Computed values

cubic strontium titanium trioxide, at 5 GPa; rev-vdW-DF2; atomic volume 11.8 Å³ per atom [lab value: SrTiO3 (Pm-3m) at ambient pressure: volume 11.91 Å³/atom (diffraction)]
Co3Ni4Cu3 intermetallic (P3m1), -1% (0001) biaxial strain; MACE-MPA-0 (machine-learned potential); atomic volume 11.0 Å³ per atom
praseodymium iron iridium silicide (PrFeIrSi2) (P4/nmm); PBE; atomic volume 16.7 Å³ per atom
CaMgZn4As4 (P2/m); PBEsol; atomic volume 19.6 Å³ per atom
scandium aluminum nitride (ScAl3N4) (Cm); PBEsol; atomic volume 11.3 Å³ per atom
TaNbO5 (Pmc21); PBEsol; atomic volume 17.3 Å³ per atom
C54 titanium disilicide (Fddd), at 1.5 GPa; SevenNet-l3i5 (machine-learned potential); atomic volume 14.0 Å³ per atom [lab value: TiSi2 (Fddd) at ambient pressure: volume 14.14 Å³/atom (diffraction)]
PbSrFeBiO6 (F-43m), at 3 GPa; PBEsol (remark: not the ground state); atomic volume 13.1 Å³ per atom